Within r2SCAN+rVV10, rock-salt ScS in Fm-3m is found to have an E_form of -2.1 eV per atom. In the lab, it shows a formation enthalpy of -413 kJ/mol, or -2.14 eV/atom (powder, 298 K, mass-loss Knudsen effusion).
MgBe4S5 in P2_1 was studied in r2SCAN, where its net magnetization equals 0.0 μB/atom.
TcRu2B5 in P-6m2 was studied in B3LYP, where its calculated Eg equals 0.0 eV.
Rb3Lu2(AsO4)3 in C2/c was studied in r2SCAN, where its net magnetization equals 0.0 μB/atom.
AlBr2F in Cmc2_1 was studied in r2SCAN, where its E_form equals -2.1 eV per atom.
Within r2SCAN, IrPd6Pt9P2 in C2/m is found to have a solar absorptance of a flat surface of 29 %, a −ε′/ε″ (633 nm) of 0.58, a reflectance (633 nm) of 69 %, a visible light transmittance of a film 10 nm thick of 20 %, a polarization-dependent reflectance difference (633 nm) of 7 points and a ratio of the second-largest to the largest principal plasma energy of 0.82.
SrSn5 in Immm was studied in r2SCAN, where its V/N equals 30 Å3/atom.
Within r2SCAN+rVV10, from the optical spectrum, Hg2AuSbF6 in R3 is found to have an intraband plasma frequency of 5.36 eV.
Within r2SCAN, TiCo2Be in Fm-3m is found to have a V/N of 11 Å3/atom.
ordered ScMg1.5Cd1.5 in P-4m2 was studied in r2SCAN, where its bulk resistivity at room temperature equals 13 μΩ-cm.
Within r2SCAN, β-NaFeO2-type MgSnN2 is found to have a me* of 0.19 m0.
Within r2SCAN+rVV10, antiperovskite Ca3PbO in Pm-3m is found to have a net magnetization of 0.0 μB/atom.
CaInBr3 in Cmcm was studied in r2SCAN+rVV10, where its max(⟨me*⟩, ⟨mh*⟩) equals 1.65 m0 and its heavier-to-lighter carrier mean effective mass ratio equals 3.17.
NaBaCuO3 in P2/m was studied in r2SCAN+rVV10 with independent particles and HSE06's gap, where its IPA optical dielectric constant equals 4.24, its polarization anisotropy of the absorption onset equals 0.28 eV, its photovoltaic efficiency limit for an absorber thickness of 500 nm equals 10.7 % and its optical absorption coefficient α at 589 nm equals 0.00 per μm.
CaGaSi in P-6m2 was studied in r2SCAN, where its width of the hyperbolic energy window equals 0.13 eV, its CIELAB chroma C*ab equals 17, its lightness L* equals 66, its color coordinate a* equals -5, its CIE 1976 colour parameter b* equals -16 and its minimum plasma energy over polarizations equals 3.55 eV.
Within r2SCAN, BaIr2 in Fd-3m is found to have a net magnetization of 0.2 μB/atom.